At the GGA-PBE level, In₂AlNAs₂ [P3m1] shows a formation enthalpy of -0.1 eV per atom.
At the r²SCAN level, Pb₃Fe₂Ge₄O₁₄ [P321] shows a maximum local spin moment of 3.970 μ_B.
According to GGA-PBEsol, Y-123 (YBa₂Cu₃O₇) (under uniaxial strain of +3% in the [100] direction) has a mean atomic volume of 13 Å^3/atom. In the lab, unstrained YBa2Cu3O7 (Pmmm) shows a volume of 13.24 Å³/atom (diffraction).
According to r²SCAN, δ′-niobium nitride (initial symmetry P63/mmc) has a density of states within about 0.2 eV of the Fermi energy of 0.182 states/eV per atom and a mean carrier speed at the Fermi energy of 4.625 10⁵ m/s.